Calculated properties

At the PET-OMat-S (machine-learned potential) level, TaCo (Pm-3m) (-3% biaxial strain parallel to (001), zero out-of-plane strain) (remark: not the ground state) shows a strain-induced change in total energy of 35.58 meV atom⁻¹ and a mean biaxial stress (tension positive) of -13.98 GPa.
According to HSE06 hybrid DFT, MnAl12 (Im-3) (+1.5% uniaxial strain along [111]) has a density of states within about 0.4 eV of the Fermi energy of 0.203 states/eV per atom.
At the HSE06 hybrid DFT level, Nb<sub>2</sub>O<sub>5</sub> (C2/m) shows a unit cell dimension a of 8.448 Å, a cell parameter along the b axis of 6.668 Å, a lattice parameter c of 5.716 Å, a ⟨d<sub>NN</sub>⟩ of 1.843 Å and a conventional-cell β of 129.9 deg.
At the AM05 level, InSnBi (Pnma) shows a density of states within about 0.4 eV of the Fermi energy of 0.537 states/eV per atom.
At the DFT (PBEsol) level, Pb3S2Se (P63/mmc) shows an average electron effective mass of 0.25 m_e.
At the HSE06 hybrid DFT level, CSe<sub>2</sub> (Pa-3) shows a calculated E<sub>gap</sub> of 3.2 eV.
According to HISS, Ta<sub>2</sub>TiMoSi<sub>4</sub> (Pmm2) (+1% [010] uniaxial strain) has a calculated E<sub>gap</sub> of 0.0 eV.
At the r2SCAN meta-GGA level, Zn3Pt2Ga4 (C2/m) shows a theoretical density of 10.05 g cm⁻³, a ⟨d<sub>NN</sub>⟩ of 2.578 Å, a unit cell dimension a of 7.765 Å, a cell parameter along the b axis of 4.479 Å, a lattice parameter c of 8.635 Å and a conventional-cell β of 107.8 deg.
At the PET-OMAD-S (machine-learned potential) level, SnHg<sub>2</sub>Zn<sub>2</sub>S<sub>5</sub> (C222<sub>1</sub>) shows an E<sub>f</sub> of -0.4 eV/atom.
According to r2SCAN meta-GGA, Ir<sub>2</sub>AlIn (P-3m1) has a calculated E<sub>gap</sub> of 0.0 eV.
According to BEEF-vdW, IrCo<sub>4</sub>Pt<sub>2</sub> (R3m) has a net magnetic moment μ of 1.1 μB per atom.
According to PET-OMat-S (machine-learned potential), BaMoPO6 (P-31c) has a C44 of 38.83 GPa, a Voigt-Reuss-Hill Poisson ratio ν<sub>VRH</sub> of 0.307, a polycrystalline longitudinal elastic wave velocity v<sub>l</sub> of 6.121 km s⁻¹, a transverse acoustic velocity v<sub>T</sub> in polycrystalline form of 3.231 km s⁻¹ and a Debye temperature (elastic) of 444.6 K.
According to vdW-DF3-opt2, Li<sub>2</sub>CdGeS<sub>4</sub> (I-42m) has a V/N of 21 Å3/atom. As measured, Li2CdGeS4 (Pmn21) has a volume of 21.10 Å³/atom (296 K, diffraction).
At the PET-MAD-S 1.6 (machine-learned potential) level, Ga<sub>3</sub>AlNAs<sub>3</sub> (R3m) shows an E<sub>f</sub> of -0.3 eV/atom.
At the GW (G₀W₀@r2SCAN) level, SnPbGe<sub>4</sub>Si<sub>10</sub> (Amm2) (+1.5% biaxial strain parallel to (010), zero out-of-plane strain) shows a calculated lowest direct bandgap of 0.960 eV.
According to SevenNet-l3i5+D3(BJ) (machine-learned potential), Ca<sub>4</sub>PdS<sub>6</sub> (R-3c) (remark: without LO-TO splitting) has a highest-frequency Γ mode without LO–TO splitting of 292 cm^-1.